Within DD-r2SCANH, CHCl3 (space group P63) (at 3 GPa) is found to have a calculated band gap of 8.40 eV.

Within DFT-PBEsol, Zr$_{2}$HfCu$_{3}$ (space group #123) is found to have a calculated band gap of 0.00 eV.

Rh3Pt4 (space group Immm) was studied in DFT (r2SCAN), where its longest Rh bond length in the first coordination shell equals 2.796 Å.

Au$_{3}$TaSe$_{4}$ (space group #46) was studied in DFT (LDA), where its DOS near E$_{F}$ (about ±0.4 eV) equals 0.397 states/eV per atom.

Within DFT-PBEsol, TaMo$_{8}$ (space group #139) (at 1.5 GPa) is found to have a volume per atom of 15.5 Å3/atom.

Within DFT (r2SCAN), CsNa$_{2}$SbSe$_{4}$ (space group #121) is found to have a calculated band gap of 2.03 eV.

Au$_{2}$SnSb (space group #123) (+1.6% uniaxial strain along [110], other dimensions held) was studied in DFT (LDA), where its calculated band gap equals 0.00 eV.

CoFe$_{2}$Se$_{4}$ (space group #12) was studied in PBEsol+SOC, where its DOS near E$_{F}$ (about ±0.2 eV) equals 0.843 states/eV per atom, its maximum spin magnetic moment on a single atom equals 1.089 μ_B and its maximum on-site orbital magnetic moment (absolute value) equals 0.034 μ_B.

Within DFT-PBEsol, MgCu$_{2}$Zn$_{6}$ (space group #12) is found to have a volume per atom of 13.7 Å3/atom.

CaScSb$_{2}$ (space group #139) was studied in r2SCAN+rVV10, where its volume per atom equals 28.0 Å3/atom.

Sc3PtCu2 (space group P4/mmm) was studied in MACE-MPA-0 (machine-learned potential), where its VRH shear modulus G equals 44.58 GPa, its aggregate Young's modulus Y (VRH) equals 115.6 GPa, its C11 equals 140.8 GPa, its C12 equals 72.13 GPa, its C13 equals 67.71 GPa and its C33 equals 157.4 GPa.

Within MACE-MPA-0 (machine-learned potential), silica (space group #40) is found to have a volume per atom of 15.9 Å3/atom. As measured, SiO2 (P3221) has a volume of 12.55 Å³/atom (diffraction).

VFeAs2 (space group Pmc21, no. 26) was studied in DFT (r2SCAN), where its bulk modulus B equals 121 GPa.

Within PET-MAD-S 1.6 (machine-learned potential), HfRuSi (space group #189) is found to have a formation energy per atom of -0.99 eV atom⁻¹.

C$_{14}$H$_{8}$S$_{2}$ (space group #14) was studied in DD-r2SCANH, where its calculated band gap equals 4.52 eV. Measurements on it find an optical gap of 3.25 eV (powder, absorption edge in diffuse reflectance).

Mn3PdNi4 (space group Pmm2) was studied in PET-OMat-S (machine-learned potential) (remark: not the ground state), where its bulk modulus B equals 147 GPa.

Within DFT (r2SCAN), PbTi$_{2}$GeO$_{6}$ (space group #225) (at 8 GPa) (remark: doubtful) is found to have an average electron effective mass of 0.66 m0.

CaNiBr6 (space group R-3) was studied in PET-OMAD-S (machine-learned potential), where its VRH shear modulus G equals 8.64 GPa, its aggregate Young's modulus Y (VRH) equals 23.69 GPa, its C11 equals 39.47 GPa, its C12 equals 22.30 GPa, its C13 equals 26.32 GPa and its C33 equals 50.37 GPa.

Within hybrid DFT (HSE06), InAl5As4P2 (space group P3m1) is found to have a calculated direct band gap of 2.451 eV.

Nb$_{5}$Mn$_{4}$Co (space group #123) was studied in DFT (r2SCAN), where its net spin moment equals 0.18 μB/atom.

Within DFT-PBEsol, CaBiSeS (space group R3m) is found to have a formation energy per atom of -0.97 eV atom⁻¹.

Within B1WC, ordered Cd$_{0.5}$Hg$_{0.25}$Zn$_{0.25}$Te (space group #8) (+4.5% shear strain between [001] and [010]) is found to have a calculated band gap of 0.97 eV.

Within G0W0+BSE, GaBN$_{2}$ (space group #156) (-2% biaxial strain in the (0001) plane) is found to have a 589 nm refractive index with excitonic contributions included of 2.371.

Within DFT (r2SCAN), Ti$_{4}$FeAu$_{3}$ (space group #123) (-0.75% biaxial strain in the (110) plane) is found to have a cell parameter a of 2.911 Å, a c lattice constant of 14.79 Å, a ρ of 11.10 g/cm³, a ⟨d$_{NN}$⟩ of 2.718 Å, a smallest first-neighbour distance of iron of 2.522 Å and a longest Fe bond length in the first coordination shell of 2.550 Å.

Na$_{3}$AuS$_{2}$ (space group #155) (on the lattice of Ag3AuS2) was studied in DFT-PBEsol, where its hole effective mass (harmonic mean over directions) equals 1.252 m0.

Within MS-B86bl, Cu3Pb (space group Pmmn) is found to have a DOS near E$_{F}$ (about ±0.2 eV) of 0.294 states/eV per atom.

Within DFT (r2SCAN), indium arsenide (space group #225) (on the lattice of InSb) is found to have a ⟨d$_{NN}$⟩ of 3.042 Å and an average distance from the As site to its 6 nearest neighbors of 3.042 Å.

Li3AgY4Se8 (space group P-3m1) was studied in DFT-PBEsol, where its C13 equals 20.85 GPa, its C33 equals 90.11 GPa, its C44 equals 19.13 GPa, its ν$_{VRH}$ equals 0.270, its aggregate compressional wave velocity V$_{P}$ equals 4.068 km/s and its polycrystalline transverse sound velocity equals 2.285 km/s.

Ti2HfVN4 (space group R3m) was studied in DFT-PBEsol, where its ρ equals 8.222 g/cm³, its ⟨d$_{NN}$⟩ equals 2.114 Å, its cell parameter a equals 3.020 Å, its c lattice constant equals 29.25 Å and its average distance from the Ti site to its 6 nearest neighbors equals 2.117 Å.

Within ωB97X, AsSe (space group P21/c) (at 2 GPa) is found to have a calculated band gap of 5.87 eV. Measurements on AsSe (amorphous) at ambient pressure find an optical gap of 1.55 eV (298 K, photon energy where absorption coefficient is about 8 cm-1, optical transmission).

Within rVV10, MoTaSeTe$_{3}$ (space group #156) is found to have a volume per atom of 26.1 Å3/atom.

PdS (space group P63/mmc) was studied in rVV10, where its volume per atom equals 17.1 Å3/atom. Experimentally, PdS (P42/m) has a volume of 17.07 Å³/atom (diffraction).